Q: What does PET-OMAD-S (machine-learned potential) give for chalcopyrite silver gallium ditelluride (remark: without LO-TO splitting)?
A: The highest Γ-point phonon frequency is 199 cm-1.

Q: What does GGA-PBEsol give for YPd3Ge (space group P4mm) (remark: without LO-TO splitting)?
A: The highest Γ-point phonon frequency is 296 cm-1.

Q: What does PBE+D3 give for ZnSnN2 (space group P3m1) (remark: without LO-TO splitting)?
A: The highest Γ-point phonon frequency is 580 cm-1.

Q: What does PET-OMat-S (machine-learned potential) give for CsCl-type nickel monoaluminide ((111) plane strained biaxially by +1.6%, remaining dimensions unchanged) (remark: without LO-TO splitting)?
A: The highest Γ-point phonon frequency is 290 cm-1.

Task: estimate the SevenNet-l3i5 (machine-learned potential) result for BaAl2TiO6 (space group I-42m) (remark: without LO-TO splitting).
Answer: highest Γ-point phonon frequency 781 cm-1

Q: What does PET-OMat-S (machine-learned potential) give for Ga3AlAs4 (space group P-4m2) (-1% biaxial strain in the (001) plane) (remark: without LO-TO splitting)?
A: The highest Γ-point phonon frequency is 372 cm-1.

Q: What does WC give for Ti3Cu (space group Pm-3n) (remark: without LO-TO splitting)?
A: The highest Γ-point phonon frequency is 304 cm-1.

Q: What does MACE-MPA-0 (machine-learned potential) give for monostrontium ruthenate (space group C2/m) (remark: without LO-TO splitting)?
A: The highest Γ-point phonon frequency is 639 cm-1.

Task: estimate the GGA-PBE result for molybdenum iridium silicide (MoIrSi) (space group F-43m) (remark: without LO-TO splitting).
Answer: highest Γ-point phonon frequency 284 cm-1

Q: What does r²SCAN give for CdLa4OS6 (space group P6_3mc) (remark: without LO-TO splitting)?
A: The highest Γ-point phonon frequency is 375 cm-1.

Task: estimate the PET-OMAD-S (machine-learned potential) result for Al2PAs (space group P-4m2) (remark: without LO-TO splitting).
Answer: highest Γ-point phonon frequency 409 cm-1

Q: What does GGA-PBEsol give for InGa2As3 (space group Imm2) (+0.5% biaxial strain in the (010) plane) (remark: without LO-TO splitting)?
A: The highest Γ-point phonon frequency is 256 cm-1.

Task: estimate the RPBE result for a sheet of GaS (+1.2% biaxial strain in its plane) (remark: without LO-TO splitting).
Answer: highest Γ-point phonon frequency 340 cm-1

Task: estimate the SevenNet-l3i5 (machine-learned potential) result for actinium dihydride (space group Fm-3m) (under uniaxial strain of -2.25% in the [111] direction, other dimensions fixed) (remark: without LO-TO splitting).
Answer: highest Γ-point phonon frequency 927 cm-1

Task: estimate the GGA-PBEsol result for strontium lead titanium oxide (SrPbTi2O6) (space group Pmm2) (remark: without LO-TO splitting).
Answer: highest Γ-point phonon frequency 720 cm-1

Task: estimate the MACE-MPA-0 (machine-learned potential) result for cadmium aluminum tin oxide (Cd3Al2SnO8) (space group Cm) (remark: without LO-TO splitting).
Answer: highest Γ-point phonon frequency 649 cm-1

Task: estimate the GGA-PBEsol result for tin silicide (Sn2Si3) (space group R-3m) (lattice fixed to that of Ge2Si3) (remark: without LO-TO splitting).
Answer: highest Γ-point phonon frequency 530 cm-1

Task: estimate the GGA-PBEsol result for Mg2ZrTiO6 (space group Fm-3m) (remark: without LO-TO splitting).
Answer: highest Γ-point phonon frequency 924 cm-1

Task: estimate the SevenNet-l3i5 (machine-learned potential) result for tantalum vanadium nitride (Ta2VN3) (space group R32) (remark: without LO-TO splitting).
Answer: highest Γ-point phonon frequency 472 cm-1

Q: What does GGA-PBE give for Li2TiMoO6 (space group R3) (remark: without LO-TO splitting)?
A: The highest Γ-point phonon frequency is 862 cm-1.

Q: What does GGA-PBE give for a two-dimensional structure of TiSTe (in-plane ε_xx = ε_yy = -2%) (remark: without LO-TO splitting)?
A: The highest Γ-point phonon frequency is 364 cm-1.

Q: What does MACE-MPA-0 (machine-learned potential) give for AlGaPSb (space group R3m) (under biaxial strain of -1% in the (0001) plane) (remark: without LO-TO splitting)?
A: The highest Γ-point phonon frequency is 387 cm-1.

Q: What does r²SCAN give for a two-dimensional structure of molybdenum(IV) telluride (uniaxial strain of -0.8% in the sheet plane, transverse to the shortest primitive vector) (remark: without LO-TO splitting)?
A: The highest Γ-point phonon frequency is 293 cm-1.

Q: What does GGA-PBEsol give for barium magnesium phosphide (BaMg2P2) (space group P-3m1) (under biaxial strain of +2.25% in the (0001) plane) (remark: without LO-TO splitting)?
A: The highest Γ-point phonon frequency is 303 cm-1.

Q: What does GGA-PBEsol give for tungsten titanium oxide (WTiO4) (space group Cmmm) (remark: without LO-TO splitting)?
A: The highest Γ-point phonon frequency is 673 cm-1.

Task: estimate the MACE-MPA-0 (machine-learned potential) result for CuFePt2F12 (space group P-1) (remark: without LO-TO splitting).
Answer: highest Γ-point phonon frequency 599 cm-1

Task: estimate the RPBE result for TiWC (space group P3m1) (at 10 GPa) (remark: without LO-TO splitting).
Answer: highest Γ-point phonon frequency 693 cm-1

Task: estimate the GFN1-xTB (tight binding) result for SiGe (space group P2_1/m) (under biaxial strain of -2% in the (001) plane) (remark: without LO-TO splitting).
Answer: highest Γ-point phonon frequency 461 cm-1
As measured, Si0.5Ge0.5 (diamond-type random alloy, Fd-3m) has a highest zone-centre phonon of 490 cm⁻¹ (film, 300 K, Raman scattering).

Task: estimate the GGA-PBEsol result for cadmium zinc oxide (CdZnO2) (space group P3m1) ((0001) plane strained biaxially by -2.25%, remaining dimensions unchanged) (remark: without LO-TO splitting).
Answer: highest Γ-point phonon frequency 576 cm-1

Task: estimate the GGA-PBE result for vacancy-ordered double perovskite Cs2SnBr6 (space group Fm-3m) (on the lattice of Cs2SnCl6) (remark: without LO-TO splitting).
Answer: highest Γ-point phonon frequency 204 cm-1
Experiment gives unstrained Cs2SnBr6 (Fm-3m) a highest zone-centre phonon of 222 cm⁻¹ (298 K, nu3 (t1u) mode).

Task: estimate the PET-MAD-S 1.6 (machine-learned potential) result for magnesium lead selenide (MgPbSe2) (space group R3m) (remark: without LO-TO splitting).
Answer: highest Γ-point phonon frequency 276 cm-1

Q: What does PET-OMAD-S (machine-learned potential) give for indium aluminum nitride (In2AlN3) (space group P-3m1) (remark: without LO-TO splitting)?
A: The highest Γ-point phonon frequency is 591 cm-1.